First-principles data

At the PBEsol level, Ru2PO5 (space group I41/amd) (at the lattice parameters of Fe2PO5) shows a density of states N(E) averaged over approximately E_F ± 0.4 eV of 0.192 states/eV per atom.
At the r2SCAN level, Mo4W4Nb3Ta3 (space group Amm2) (ordered, space group Amm2, 50% unlike pairs) shows a heat of formation of -0.1 eV per atom.
At the MS-B86bl level, Al2MnFe4 (space group R-3m) (P = 2 GPa) shows a net magnetic moment μ of 1.6 μB/atom.
According to PBEsol, BaRbAs (space group P-62m) has a heat of formation of -0.6 eV per atom.
According to PET-OMat-S (machine-learned potential), Au3Cd4 (space group I4/mmm) has a lowest ω_opt(Γ) (< 0 if imaginary) of 29.33 cm^-1.
According to r2SCAN, BiYTl2S4 (space group Imma) has a density of states N(E) averaged over approximately E_F ± 0.4 eV of 0.250 states/eV per atom.
According to MACE-MPA-0 (machine-learned potential), CaSbAsO6 (space group P-31m) has a bulk elastic modulus of 108 GPa.
According to r2SCAN, mitrofanovite Pt3Te4 (space group R-3m) (at 0.5 GPa) has a mean atomic volume of 24 Å³ per atom. Experimentally, Pt3Te4 (R-3m) at ambient pressure has a volume of 23.21 Å³/atom (diffraction).
At the PBEsol level, GaIrCaSrO6 (space group Cm) (ε_[001] = -1%, uniaxial) (remark: doubtful: two programs disagree under PBEsol) shows a density of states N(E) averaged over approximately E_F ± 0.2 eV of 0.524 states/eV per atom and a spin polarization near the Fermi level of -33.36 %.
At the LDA level, InAuAgBa2 (space group Pmmn) shows a density of states N(E) averaged over approximately E_F ± 0.4 eV of 0.615 states/eV per atom.
According to LDA+U, gadolinium sesquioxide (space group P63/mmc) has a mean atomic volume of 15 Å³ per atom. Measurements on Gd2O3 (Ia-3) find a volume of 15.70 Å³/atom (diffraction).
According to r2SCAN, HfNiSiAs (space group P4/nmm) has a density of states N(E) averaged over approximately E_F ± 0.2 eV of 0.544 states/eV per atom, a spin polarization near the Fermi level of -60.96 % and a max. atomic spin moment m_s of 0.365 μ_B.
At the MS-B86bl level, CoRh2MgC (space group P4/mmm) shows a mean atomic volume of 12 Å³ per atom.
According to evGW@r2SCAN, Ag2HgSnSTe3 (space group Cm) (-0.8% biaxial strain in the (010) plane) (remark: doubtful) has a theoretical min. direct gap of 0.255 eV.
According to rVV10, C8H6S2 (space group P21/c) (remark: doubtful) has an effective mass of electrons of 2.66 m_0.
At the PET-OMat-S (machine-learned potential) level, TaWIrNi5 (space group Amm2) shows a G_H of 100.7 GPa, an isotropic Young's modulus in the Voigt–Reuss–Hill (VRH) scheme of 266.1 GPa, a ν_VRH of 0.322, a v_L (polycrystal) of 5.235 km/s, a transverse sound velocity v_t of the polycrystalline aggregate of 2.685 km/s and a Debye temperature from elastic wave velocities of 384.4 K.